## PbSc (Cmcm, orthorhombic)
PET-OMAD-S (machine-learned potential) results
volume: 24.5 A^3/atom

## PtSe₂ (R3̄m, rhombohedral), under 0.5 GPa pressure
rVV10 results
volume: 23.2 A^3/atom
experiment: PtSe2 (P-3m1) at ambient pressure: volume = 20.18 Å³/atom (diffraction)

## 1T-SnSe2 (P-3m1), -1% uniaxial strain along [0001]
r2SCAN+D3(BJ) results
volume: 26.1 A^3/atom
experiment: unstrained SnSe2 (P-3m1): volume = 25.64 Å³/atom (diffraction)

## GaInLi₂Se₄ (I4̄, tetragonal), +3% [001] uniaxial strain
DFT (PBEsol) results
remark: without LO-TO splitting
highest-frequency Γ mode without LO–TO splitting: 362 cm-1